Computed values

Crystal & Space group & Case & Method & Remark & Volume [Å³/atom] & lab value \\
\hline
Cs$_{3}$ZnF$_{6}$ & P-1, triclinic & - & PET-MAD-S 1.6 (machine-learned potential) & doubtful & 20.4 & - \\
Cu3Ir & I4/mmm & - & r²SCAN+rVV10 & - & 12.1 & - \\
Ba2NF & R-3m & - & r²SCAN+D4 & - & 22.7 & - \\
IBr & No. 63 & - & r²SCAN+D3(BJ) & - & 37.5 & - \\
Ge$_3$Sn & No. 160 & - & DFT (PBEsol) & - & 25.7 & - \\
NbOI$_3$ & No. 12 & - & vdW-DF3-opt2 & - & 30.8 & - \\
Rb$_2$N$_3$I & No. 127 & - & TPSSh & - & 28.0 & - \\
Ir$_3$FeRb$_2$As$_4$ & No. 21 & - & PET-OMat-S (machine-learned potential) & - & 22.9 & - \\
Fr2CuAgTiS4 & C222 & +1% uniaxial strain along [010] & r2SCAN meta-GGA & - & 27.7 & - \\
Zn$_2$BePbS$_4$ & No. 156 & - & r2SCAN meta-GGA & - & 21.2 & - \\
Al$_2$InP$_2$Sb & No. 119 & at p = 8 GPa & DFT (PBEsol) & - & 22.5 & - \\
SnCu$_2$Au & No. 156 & - & r2SCAN meta-GGA & - & 16.8 & - \\
TiO$_2$ & No. 160 & - & HSE06+D3(BJ) & - & 10.8 & TiO2 (P42/mnm): volume 10.41 Å³/atom (diffraction) \\
thortveitite-type Sc$_2$Ge$_2$O$_7$ & - & (100)-plane biaxial strain: +3% & rigid-ion Morse (force field) & - & 13.0 & - \\
MoV$_5$ & No. 164 & - & r²SCAN+D3(BJ)-ATM & - & 13.5 & - \\
Li$_3$NaH$_4$Se$_4$ & No. 5 & - & PET-MAD-S 1.6+D3(BJ) (machine-learned potential) & - & 18.8 & - \\
NbLiTe$_2$ & No. 194 & - & HSE06 hybrid DFT & - & 22.4 & - \\
Mo$_2$BP & No. 194 & - & HSE06 hybrid DFT & - & 12.6 & - \\
Bi$_3$AlIn$_2$ & No. 8 & - & HSE06 hybrid DFT & - & 28.4 & - \\
Cs2KMoBrF5 & I4mm & +3% biaxial strain in the (001) plane & r2SCAN meta-GGA & - & 24.7 & - \\
In$_2$BNP$_2$ & No. 8 & - & DFT-LDA & - & 16.5 & - \\
AlP & No. 136 & uniaxially strained by +3% along [001] & r2SCAN meta-GGA & - & 21.6 & - \\
TlCaCsF$_4$ & No. 107 & - & r2SCAN meta-GGA & - & 20.4 & - \\
ScSbNi$_2$O$_6$ & No. 146 & (11-20)-plane biaxial strain: -1% & DFT (PBEsol) & not the ground state & 10.6 & - \\
ZnAuPd & No. 8 & (001)-plane biaxial strain: -1.5% & PET-OMat-S (machine-learned potential) & - & 15.6 & - \\
MoTa$_5$ & No. 2 & - & DFT (PBEsol) & - & 17.2 & - \\
AlCuPt$_2$ & No. 123 & - & r2SCAN meta-GGA & - & 13.8 & - \\
Na3TeF & Pm-3m & - & AM05 & - & 21.0 & - \\
MgCaSrPAs & No. 36 & at p = 1 GPa & MACE-MPA-0 (machine-learned potential) & - & 25.3 & - \\
Rh$_2$Re & No. 63 & (010)-plane biaxial strain: -2% & r²SCAN+SOC & - & 13.5 & - \\
Sn$_4$AuIr & No. 123 & - & HISS & - & 22.6 & - \\
Na2Ni3 & C2/m & - & HISS & doubtful & 19.9 & - \\